Computed values

Formula, Space group, Case, measured, Theory, Remark, Electron work function [eV]
FeTi2S4, C2/m, "(001) surface, 10.1 Å film", -, PBEsol, -, 5.05
(100) platinum dibismuthide surface, "I4/mmm, No. 139", 5.1 Å film, -, PBE, -, 3.93
(010) TaNbBi2 surface, "Imm2, No. 44", 7.8 Å film, -, WC, -, 4.06
(100) rutile vanadium dioxide surface, "P4_2/mnm, No. 136", 11.5 Å film, VO2 (P21/c): work function = 4.81 eV, PBE, -, 5.78
(11-20) NiCu surface, "P-6m2, No. 187", 8.6 Å film, -, PBEsol, -, 4.67
titanium, -, "(10-10) film, about 11 Å thick, with Nb for the outermost Ti", -, PBE, -, 3.84
(11-20) trigonal dititanium carbide surface, "R-3m, No. 166", 6.2 Å film, -, PBE, -, 3.11
(110) TiNbSi4 surface, "F222, No. 22", 6.2 Å film, -, PBEsol, -, 4.24
ZrTiSi2, Pmc21, "(010) surface, 10.3 Å film", -, LDA, -, 3.66
(100) HfTiSi2 surface, "Pmn2_1, No. 31", 9.2 Å film, -, vdW-DF-cx, -, 3.55
osbornite (titanium mononitride), -, "(110) surface, 9.0 Å film", TiN (Fm-3m): work function = 3.74 eV, PBE, -, 3.06
tantalum(IV) sulfide, "R-3m, No. 166", "sheet, 4 layers", TaS2 (P63/mmc): work function = 5.6 eV, PBE+D3(BJ), -, 5.06
GeH, -, "neutral H vacancy in a sheet, 36-atom cell", -, PBEsol, doubtful, 5.17
hafnium diselenide, -, "phosphorus at the selenium position in a sheet, 5.56% P", -, LDA, doubtful, 5.82
(010) Pb4SnSe5 surface, "R-3m, No. 166", 6.4 Å film, -, PBEsol, -, 4.14
ZrSnS2Se2, "Pm, No. 6", "sheet, 2 layers", -, r2SCAN+D3(BJ), "doubtful: the k-points may have missed a band edge, or a crossing of bands", 6.41
(010) ZrTiSiGe surface, "P2_1/m, No. 11", 7.4 Å film, -, PBEsol, -, 3.76
NbWS2TeSe, -, sheet, -, PBE, -, 5.68
(010) TaPtAl2 surface, "Pmc2_1, No. 26", 17.0 Å film, -, PBEsol, -, 4.12
ScSbSeTe2, -, "mercury at the antimony position in a sheet, 1 in 7", -, PBEsol, doubtful, 4.93
(111) LaIn3 surface, "Pm-3m, No. 221", 11.1 Å film, -, PBEsol, -, 3.65
(111) fcc elemental silver surface, -, 11.7 Å film, "work function = 4.46 eV (single crystal, (111) face)", PBE+D3(BJ), -, 4.50
(10-10) dinickel germanide surface, "P6_3/mmc, No. 194", 7.0 Å film, -, PBE, -, 4.75
(0001) corundum vanadium trioxide surface, -, 9.5 Å film, V2O3 (R-3c): work function = 4.9 eV (photoemission spectroscopy), PBEsol, -, 3.30
FeCoSi4, R-3m, "(11-20) surface, 7.6 Å film", -, PBEsol, doubtful, 4.90
(11-20) CoCu surface, "P-6m2, No. 187", 8.6 Å film, -, PBEsol, -, 4.55
(001) strontium disilicide surface, "P4_332, No. 212", 8.1 Å film, -, BLYP+D3(BJ), -, 2.82
(010) RuCoNi surface, "P2_1/m, No. 11", 6.4 Å film, -, vdW-DF, -, 4.18
(001) PdTeSe surface, "C2/m, No. 12", 17.3 Å film, -, LDA, -, 5.00
(101) ThCr2Si2-type SrCo2P2 surface, -, 7.1 Å film, -, PBEsol, -, 4.22
(110) CsCl-type BeCo surface, -, 5.5 Å film, -, PBEsol, -, 4.98
(100) SiWO4 surface, "Cmmm, No. 65", 12.7 Å film, -, LDA, -, 5.69